DFT results

formula, space group, system, observed, theory, remark, result
ordered CaHf0.5Ti0.5O3, #87, -, -, HSE06, -, theoretical minimum direct band gap 4.627 eV
Na5InF8, #166, started as R-3m, -, HSE06, -, lattice parameter along the a axis 6.610 Å; c 16.75 Å; ρ_calc 3.001 g/cc; average distance from each atom to its closest neighbor 2.139 Å; shortest In–X distance (X any atom) 2.092 Å
CaLa2Nb2O9, #139, -, -, HSE06, -, theoretical minimum direct band gap 3.275 eV
HfMn3Ga8, #156, -, -, GGA-PBEsol, -, DOS near EF (about ±0.4 eV) 0.475 states/eV per atom; DOS spin polarization near EF -1.42 %; maximum atom-resolved spin moment 3.287 μB
TiSiGe, Fdd2, +2% uniaxial strain along [100], -, MACE-MPA-0 (machine-learned potential), -, "energy relative to the unstrained structure 3.943 meV/atom; uniaxial stress (+ tensile, − compressive) 4.098 GPa"
Al5N2P2Bi, #119, -, -, revTPSS, -, theoretical VBM–CBM gap 0.00 eV
Ir8Ni, I4/mmm, +1.5% uniaxial strain along [100], -, r²SCAN, -, V/N 14.0 Å³/atom
CS2, #136, -, -, optB88-vdW, doubtful, direction-averaged hole mass mh (harmonic mean) 1.058 m0
TaS2, P-6m2, -, -, r²SCAN, -, DOS near EF (about ±0.4 eV) 0.619 states/eV per atom
vacancy-ordered double perovskite Rb2TeCl6, #225, -, "optical gap 2.38 eV (300 K, diffuse reflectance)", HSE06@PBE, -, theoretical VBM–CBM gap 3.28 eV
W2Fe3As, #194, -, -, LDA, doubtful: it includes the strain energy of another functional's geometry, formation energy from the elements -0.11 eV per atom
Co3Ag2Cu, #12, -, -, GGA-PBEsol, -, net spin moment 0.81 Bohr magnetons per atom
TiNbZn4, #216, -1.5% biaxial strain in the (001) plane, -, PET-MAD-S 1.6 (machine-learned potential), -, V/N 14.3 Å³/atom
Ti3VC3, Cmcm, -, -, revTPSS, -, DOS near EF (about ±0.4 eV) 0.444 states/eV per atom
Mg3PtPd8, #166, -, -, r²SCAN, -, elastic modulus C33 234.6 GPa; elastic modulus C44 14.01 GPa; νH 0.396; polycrystalline longitudinal sound velocity 4.451 km/s; vt (polycrystal) 1.845 km/s; ΘD (elastic) 241.9 K
GaAl4N2As3, #119, -, -, SG4, -, formation energy from the elements -0.34 eV per atom
ScSb3S2Se2Te2, #8, -, -, r2SCAN+D3(BJ), -, mean bond length between the Sc site and its 6 nearest neighbours 2.730 Å
Fe2Pd9Bi, #139, at 2.5 GPa, -, GGA-PBEsol, not the ground state, lattice parameter along the a axis 5.515 Å; c 23.29 Å; ρ_calc 11.98 g/cc; average distance from each atom to its closest neighbor 2.711 Å; smallest first-neighbour distance of bismuth 2.758 Å; maximum distance from Bi to its first-shell neighbors 2.807 Å
Sn2BiSbTe5, #1, -, -, GGA-PBEsol, -, reflectance (589 nm) 68.29 %; n at 589 nm 3.358; optical constant k at λ = 589 nm 4.834; n at 193 nm 1.441; optical constant k at λ = 193 nm 1.881
KGaSiS4, #82, I-4 order with 33% unlike pairs, -, r²SCAN, -, formation energy from the elements -0.96 eV per atom
YAg2Ga2, #139, at 7.5 GPa, -, r²SCAN, -, relative change in volume ΔV/V0 -6.706 %
ordered Sn0.5Ge0.5O2, #65, -, -, TPSS, -, conduction-band effective mass 0.18 m0
C15H26O3S, P1, at 1 GPa, -, evGW0@r2SCAN, doubtful: the cell may not be fully relaxed, theoretical minimum direct band gap 7.404 eV
Pd3Al2Sn3, #166, -, -, r²SCAN, -, DOS near EF (about ±0.2 eV) 0.344 states/eV per atom